| formula | space group | case | method | remark | result | measured |
|---|---|---|---|---|---|---|
| Mn₂Pt₃Ni₃ | P4mm | +1% uniaxial strain along [100] | DFT (PBEsol) | - | lattice parameter c 7.208 Å; density ρ 14.14 g cm⁻³; mean distance to the closest neighbouring atom 2.529 Å; distance from manganese to the closest atom in its first coordination shell 2.466 Å; first-shell Mn bond distance (max.) 2.766 Å; average Poisson strain -0.377 % | - |
| Ga₂AlN₃ | P6₃mc | -3% biaxial strain in the (10-10) plane | DFT (PBEsol) | - | lattice parameter c 14.91 Å; density ρ 5.430 g cm⁻³; mean distance to the closest neighbouring atom 1.891 Å; distance from aluminum to the closest atom in its first coordination shell 1.865 Å; first-shell Al bond distance (max.) 1.902 Å; lattice strain perpendicular to the (10-10) planes 2.040 % | - |
| InAl7N8 | P3m1 | +2% biaxial strain in the (10-10) plane | DFT (PBEsol) | - | lattice parameter c 20.85 Å; density ρ 3.804 g cm⁻³; mean distance to the closest neighbouring atom 1.926 Å; distance from indium to the closest atom in its first coordination shell 2.070 Å; first-shell In bond distance (max.) 2.222 Å; lattice strain perpendicular to the (10-10) planes -1.288 % | - |
| Hg₂SeTe | R3m | +2% biaxial strain in the (10-10) plane | DFT (PBEsol) | - | lattice parameter c 22.34 Å; density ρ 7.839 g cm⁻³; mean distance to the closest neighbouring atom 2.708 Å; distance from selenium to the closest atom in its first coordination shell 2.663 Å; first-shell Se bond distance (max.) 2.726 Å; lattice strain perpendicular to the (10-10) planes -2.212 % | - |
| Al7Te10 | R32 | -0.5% biaxial strain in the (10-10) plane | DFT (PBEsol) | - | lattice parameter c 17.80 Å; density ρ 4.572 g cm⁻³; mean distance to the closest neighbouring atom 2.606 Å; distance from aluminum to the closest atom in its first coordination shell 2.562 Å; first-shell Al bond distance (max.) 2.677 Å; lattice strain perpendicular to the (10-10) planes 0.291 % | unstrained Al7Te10 (R32): a = 14.395, c = 17.932 Å (crystal structure determination) |
| Cs₄BiTaCl₁₂ | R-3m | - | DFT (PBE) | doubtful | lattice parameter c 38.58 Å | - |
| LiSbO₃ | R-3 | -4.5% biaxial strain in the (11-20) plane | DFT (PBE) | - | lattice parameter c 14.11 Å; density ρ 5.297 g cm⁻³; mean distance to the closest neighbouring atom 1.990 Å; distance from oxygen to the closest atom in its first coordination shell 1.974 Å; first-shell O bond distance (max.) 2.097 Å; lattice strain perpendicular to the (11-20) planes 2.418 % | unstrained LiSbO3 (R-3): c = 14.57 Å (powder) |
| TiVC₂ | R-3m | -1% biaxial strain in the (11-20) plane | DFT (r2SCAN) | - | lattice parameter c 14.55 Å; density ρ 5.450 g cm⁻³; mean distance to the closest neighbouring atom 2.083 Å; distance from titanium to the closest atom in its first coordination shell 2.124 Å; first-shell Ti bond distance (max.) 2.139 Å; lattice strain perpendicular to the (11-20) planes 0.523 % | - |